Computed values

- Sr6Sn2O (No. 164): DFT-PBEsol formation energy per atom -1.02 eV/atom
- FrSnAs(10-10) surface (No. 186), 11.0-Å-thick slab: DFT-PBEsol calculated band gap 0.00 eV
- Cu2GaAlS2Se2 (No. 5): DFT-r2SCAN cell parameter a 7.704 angstrom, b-axis lattice constant 10.79 angstrom, cell parameter along the c axis 5.437 angstrom, β (conventional cell) 134.9 °
- CaAg2S2 (No. 164): SCAN+rVV10 calculated largest Eg near the Fermi energy 1.192 eV, calculated electronic gap between occupied and empty levels 1.192 eV
- Ca2MgAu (No. 123), Ca_Mg^0, supercell of 32 atoms: DFT-r2SCAN average DOS within approximately ±0.4 eV of the Fermi level 0.670 states/eV per atom
- Cd2HgTe3 (Cmc21): Stillinger-Weber (force field) atomic volume 33.9 Å³/atom
- Mo2Ru3Co3 (No. 187), Nb_Mo (site 2 of 2), 1-in-6 replacement: DFT-PBEsol average DOS within approximately ±0.4 eV of the Fermi level 1.007 states/eV per atom
- RuPd3Si4 (No. 6): vdW-DF-cx average DOS within approximately ±0.4 eV of the Fermi level 0.276 states/eV per atom
- IrCo2(100) surface (No. 12), 8.9-Å-thick slab: DFT (LDA) E_vac − EF 4.82 eV
- Cs2NiBr5(100) surface (No. 107), 11.3-Å-thick slab: HISS EA 6.11 eV
- Mg8AuAl2 (Immm), (001) surface, 14.3 Å film: BEEF-vdW surface energy γ 0.75 J m-2
- BiSO(100) surface (No. 139), 7.8-Å-thick slab: r2SCAN+D3(BJ)-ATM surface energy γ 0.63 J m-2
- Fe3Co (No. 139), Vac_Co^0, supercell of 32 atoms: DFT-r2SCAN mean radial shift ⟨Δr⟩ of the defect's first neighbours (negative if inward) -0.070 angstrom, maximum host-atom displacement 0.072 angstrom
- LaTi7Ni4 (No. 119), mid pair: optPBE-vdW average DOS within approximately ±0.4 eV of the Fermi level 1.444 states/eV per atom
- BiS2 (No. 12), I_S (site 4 of 4), 1-in-24 replacement: rVV10 total magnetic moment per cell 1 μB, highest spin magnetic moment among all atomic sites 0.477 μB
- HfGa2 (Cmmm), (100) surface, 5.9 Å film: DFT-PBEsol E_vac − EF 4.15 eV
- HfMoN2 (No. 187), N_Hf^0, supercell of 32 atoms: DFT-r2SCAN mean radial shift ⟨Δr⟩ of the defect's first neighbours (negative if inward) -0.357 angstrom, maximum host-atom displacement 0.657 angstrom
- L12 AuCu3 (No. 221): WC (remark: doubtful: it includes the strain energy of another functional's geometry) formation energy per atom -0.04 eV/atom; vs observed: formation enthalpy -28.45 kJ/mol, or -0.07372 eV/atom (quoted from Orr)
- Cr3GeC (No. 63), Si_Ge, 1-in-6 replacement: PBEsol+DMFT long-time d-shell moment in the paramagnet (maximum over sites) 0.720 μB, maximum equal-time d-shell moment 2.060 μB
- Co5GaAl4 (P4/mmm), (110) surface, 8.0 Å film: DFT-HSE06 average DOS within approximately ±0.2 eV of the Fermi level 0.311 states/eV per atom
- CrCoIr2 (P4/mmm): DFT-r2SCAN (remark: doubtful) bulk modulus 205 GPa
- Sn3Ge3Si (No. 44), Vac_Sn^0 (site 2 of 6), 28-site supercell, all Δμ = 0 relative to the elemental phases: rev-vdW-DF2 (remark: doubtful: it includes the strain energy of another functional's geometry) defect formation enthalpy ΔHf 1.21 eV
- Au6Cu (P4/mmm), neutral Au vacancy (12-fold site), 28-atom cell, Cu-rich: SevenNet-l3i5 (machine-learned potential) defect formation enthalpy ΔHf 0.46 eV
- marcasite-type OsTe2(010) surface, 9.6-Å-thick slab: DFT-r2SCAN average distance from each atom to its closest neighbor 2.588 angstrom, distance between the top and bottom atomic planes of the slab 8.281 angstrom, separation of the closest pair of atoms 2.509 angstrom
- TaNb7As3P5 (C2), neutral P vacancy (site 1 of 3), 32-atom cell, from the pure elements: r2SCAN+SOC defect formation enthalpy ΔHf 4.61 eV
- Ba2ZnO2Cl2 (C2/m), neutral Zn vacancy, 28-atom cell: DFT-r2SCAN mean radial shift ⟨Δr⟩ of the defect's first neighbours (negative if inward) 0.184 angstrom, maximum host-atom displacement 0.184 angstrom
- NbW4S10 (Cm), neutral S vacancy (site 6 of 10), 30-atom cell: rev-vdW-DF2 average DOS within approximately ±0.4 eV of the Fermi level 0.267 states/eV per atom
- Ta2Si (I4/mcm), Cd substituting for Si, 1 in 8: DFT-r2SCAN average DOS within approximately ±0.4 eV of the Fermi level 0.554 states/eV per atom
- Ba4In2O (No. 11), N_i^0, supercell of 28 atoms: r2SCAN+D3(BJ) average DOS within approximately ±0.4 eV of the Fermi level 0.642 states/eV per atom
- PtN2 (No. 205): N12-SX calculated largest Eg near the Fermi energy 2.897 eV, calculated electronic gap between occupied and empty levels 2.897 eV
- Ca2Cu3O5 (No. 65): WC formation energy per atom -1.61 eV/atom
- Li2NiCu9 (No. 164): SevenNet-l3i5 (machine-learned potential) Debye temperature ΘD from the average sound velocity 340.4 K